According to PBEsol, MnSbO3 (R3m) (-1% (0001) biaxial strain) has a net moment of 0.80 μB/atom. At the PBEsol level, the titanium ruthenium oxide TiRuO4 (Pmn2_1) (uniaxial strain ∥ [001]: -0.75%) shows a net moment of 0.01 μB/atom. At the PBE+U level, the manganese niobium oxide MnNb2O7 (Cm) shows a net moment of 0.09 μB/atom. At the PBE+U level, V2Cr2O3F9 (C2) shows a net moment of 0.44 μB/atom. At the LDA level, the Mn-Fe-Pt-Pd compound MnFe2PtPd8 (Pmm2) shows a net moment of 1.09 μB/atom. At the r2SCAN level, cubic perovskite KNiF3 (+1.5% (001) biaxial strain) (remark: not the ground state) shows a net moment of 0.40 μB/atom. According to PBEsol, the Fe-Co compound Fe5Co2 (Fmmm) has a net moment of 2.22 μB/atom. According to PBE, the iron cobalt gallium carbide Fe3Co3Ga2C (P4mm) ((001) plane strained biaxially by +1%, remaining dimensions unchanged) has a net moment of 0.81 μB/atom. According to revTPSS, the vanadium niobium nitride VNbN2 (P4/mmm) has a net moment of 0.30 μB/atom. According to r2SCAN, EuSrS2 (P4/mmm) has a net moment of 1.75 μB/atom. According to AM05, Co2Pt3PdSi3 (Amm2) has a net moment of 0.23 μB/atom. At the r2SCAN level, the iron germanide Fe7Ge4 (P-6m2) (+1% (11-20) biaxial strain) shows a net moment of 1.49 μB/atom. According to r2SCAN, the calcium manganese vanadium oxide CaMn3V4O12 (Cm) has a net moment of 0.95 μB/atom. According to LAK, FeTi2Te3Se (Cm) has a net moment of 0.58 μB/atom. At the WC level, a 2D form of hafnium vanadium selenide Hf2VSe6 (biaxially strained in plane by -0.5%) shows a net moment of 0.13 μB/atom. According to PBE+U, Ag2CdVF7 (Imma) has a net moment of 0.18 μB/atom. According to PBE, the Cu-Co compound Cu7Co (Pmmm) (in the Fe7Co lattice) has a net moment of 0.17 μB/atom. According to PBEsol, ErLiH2F2 (R3m) (at 8 GPa) has a net moment of 0.50 μB/atom. At the HSE06 level, the gold indium chromium selenide AuInCr4Se8 (F-43m) shows a net moment of 0.86 μB/atom. At the LDA level, the titanium niobium oxide TiNbO4 (P-4m2) shows a net moment of 0.11 μB/atom. According to r2SCAN, Co5Ge2Si3 (P4/mmm) has a net moment of 0.42 μB/atom. At the r2SCAN level, the lithium strontium vanadium oxide LiSrVO4 (Cmcm) shows a net moment of 0.00 μB/atom. At the PBEsol level, the Fe-Pt-Ni compound Fe2Pt3Ni3 (P4mm) (+2% (001) biaxial strain) shows a net moment of 1.14 μB/atom. According to PBE+U, SrMnSiO4 (P212121) has a net moment of 0.00 μB/atom. At the SCAN level, the rhenium manganese indium carbide Re3Mn3In2C2 (P-4m2) (-3% (001) biaxial strain) (remark: not the ground state) shows a net moment of 0.86 μB/atom. At the r2SCAN level, Fe3ScC (Pm-3m) (on the lattice of Fe3AlC) shows a net moment of 1.06 μB/atom. According to PBE, L10 NiFe (P4/mmm) has a net moment of 1.62 μB/atom. As measured, NiFe (alloy, Fm-3m) has a saturation moment per atom of 1.64 μB (magnetic induction). At the PBEsol level, SmS (Fm-3m) (+2% uniaxial strain along [110], other dimensions held) shows a net moment of 2.93 μB/atom. At the r2SCAN level, the strontium chromium gallium oxide SrCr2Ga2O7 (C2/c) shows a net moment of 0.50 μB/atom. At the PBE level, Mn2TeSe (P3m1) (FM ordering) shows a net moment of 2.46 μB/atom. According to rev-vdW-DF2, the strontium titanium ruthenium oxide Sr2TiRuO6 (I4/m) (+1.2% (001) biaxial strain) has a net moment of 0.20 μB/atom. According to LDA, the Nb-Co-Pt compound NbCo2Pt (P4/mmm) (uniaxial strain ∥ [110]: +2%) has a net moment of 0.14 μB/atom.